Simulation summary

Crystal; Space group; Case; observed; Method; Remark; Result
hexagonal F6K2Th; P-62m; -; -; GGA-PBEsol; -; "shear modulus (VRH average) 20.13 GPa; modulus of elasticity (Hill average) 52.81 GPa; elastic stiffness c11 69.02 GPa; elastic stiffness c12 35.08 GPa; elastic stiffness c13 22.55 GPa"
tetragonal ordered PtCdSe0.5Te1.5; I4/mmm; -; -; GGA-PBEsol; -; calculated energy band gap 0.00 eV
trigonal GeO6TaY; P312; biaxially strained by -1% in the (0001) plane; -; HSE06+BSE; -; "ground-state direct-exciton binding energy 0.675 eV; energy of the first bright exciton 4.761 eV; threshold energy for strong absorption (10 per micrometer) 4.669 eV; optical reflectance for 589 nm light 13.31 %; 589 nm refractive index 2.149"
Al5GaAs5Se; P1; -; -; HSE06; -; enthalpy of formation -0.33 eV atom⁻¹
orthorhombic CrIr5; Cmmm; parallel spin configuration; -; LDA; -; max. atomic spin moment ms 1.022 Bohr magnetons
AgCu2GaTe4; I-42m; -; -; MACE-MPA-0 (machine-learned potential); without LO-TO splitting; highest Γ-point phonon frequency 177 cm-1
VNi; Pmma; -; -; MEAM (force field); -; lowest optical phonon frequency at Γ (imaginary shown as negative) -130.2 cm-1
orthorhombic Au5Mo3; Pmm2; lattice fixed to that of Mo3Pd5; -; HSE06; -; calculated energy band gap 0.00 eV
monoclinic C5FeO5; C2/c; biaxially strained by +1% in the (001) plane; -; PET-OMat-S+D3(BJ) (machine-learned potential); -; "strain energy per atom 0.135 meV atom⁻¹; average in-plane stress (tensile positive) 0.133 GPa"
tetragonal CaHfN2; I4_1/amd; -; -; TM; -; calculated energy band gap 0.16 eV
monoclinic gallium sesquisulfide; Cm; uniaxial [001] strain of -0.8%; unstrained Ga2S3 (monoclinic, Cc): band gap 3.05 eV (single crystal, 300 K, thermoreflectance); HSE06; -; calculated minimum direct band gap 2.640 eV
rhombohedral As2BaO11Ta2; R-3m; [1-100], [11-20] shear strain component = +1.5%; -; r²SCAN; doubtful; hole conductivity effective mass (directional harmonic mean) 1.613 m_0